BaCaFeN2 (space group C2/m) by BEEF-vdW => magnetic moment 0.40 Bohr magnetons per atom
Fe₂WCSn (space group P4/mmm), biaxial ε∥ = -1%, (001) plane by DFT-LDA => magnetic moment 0.39 Bohr magnetons per atom
Ba₂PrRuO₆ (space group P4/mmm) by HLE17 => magnetic moment 0.41 Bohr magnetons per atom
HTT La₂NiO₄, [001] axis strained uniaxially by +4.5% by PBEsol+SOC (remark: not the ground state) => magnetic moment 0.10 Bohr magnetons per atom
Co₄Al₃Ge (space group Pmmm), [001] axis strained uniaxially by -3% by WC => magnetic moment 0.00 Bohr magnetons per atom
CoPt (space group P-3m1) by DFT-LDA => magnetic moment 1.04 Bohr magnetons per atom [experiment: CoPt (CuAu type, P4/mmm): saturation moment per atom 1 μB (0 K, ordered state)]
Ca2MnO3 (space group Immm), +1.2% uniaxial strain along [010] by WC => magnetic moment 0.00 Bohr magnetons per atom
CeSi (space group Pnma), +0.8% uniaxial strain along [010] by GGA-PBEsol => magnetic moment 0.27 Bohr magnetons per atom [experiment: unstrained CeSi (orthorhombic FeB-type, Pnma): saturation moment per atom 0.875 μB (single crystal)]
CrRuBr₆ (space group C2/m) by DFT-LDA => magnetic moment 0.55 Bohr magnetons per atom
TaWCo6 (space group Pmm2), +2% biaxial strain in the (001) plane by rev-vdW-DF2 => magnetic moment 0.32 Bohr magnetons per atom
Ti2Mo5Co (space group Pmmm), +3% uniaxial strain along [100] by r²SCAN => magnetic moment 0.15 Bohr magnetons per atom
TaNb2Cr2N5 (space group Imm2), at 5 GPa by r²SCAN => magnetic moment 0.51 Bohr magnetons per atom
EuOs₂Fe₁₀ (space group Immm) by PBE+U => magnetic moment 1.10 Bohr magnetons per atom
Fe₃Pt₄Ga (space group Pmmm) by HSE => magnetic moment 1.39 Bohr magnetons per atom
PuPd₂Si₂ (space group I4/mmm) by r²SCAN => magnetic moment 0.00 Bohr magnetons per atom
Mn₅HgS₄Se₂ (space group P3m1) by GGA-PBEsol => magnetic moment 2.05 Bohr magnetons per atom
V3Se2Te4 (space group P-6m2) by optB86b-vdW => magnetic moment 0.29 Bohr magnetons per atom
full-Heusler MnCo₂Al, (001) plane strained biaxially by +1.5%, remaining dimensions unchanged by r²SCAN => magnetic moment 1.21 Bohr magnetons per atom [experiment: unstrained MnCo2Al (Fm-3m): saturation moment per atom 0.99 μB (polycrystal, 5 K, SQUID magnetometry)]
LiCr₁₁O₁₇ (space group R3m) by PBE+U => magnetic moment 1.14 Bohr magnetons per atom
Ti₃Ru (space group Fm3̄m), P = 10 GPa by AM05 => magnetic moment 0.00 Bohr magnetons per atom
CoCu₅ (space group Cmmm), P = 5 GPa by GGA-PBEsol => magnetic moment 0.19 Bohr magnetons per atom
UFe₂P₂ (space group P4/nmm), (001) plane strained biaxially by +1.5%, remaining dimensions unchanged by optB86b-vdW => magnetic moment 0.06 Bohr magnetons per atom
Ba6Ni5O15 (space group R32), at 6 GPa by GGA-PBEsol => magnetic moment 0.08 Bohr magnetons per atom
bcc Ni by WC => magnetic moment 0.50 Bohr magnetons per atom [experiment: Ni (bcc, Im-3m): saturation moment per atom 0.52 μB (film under 3.5 nm thick on GaAs(001))]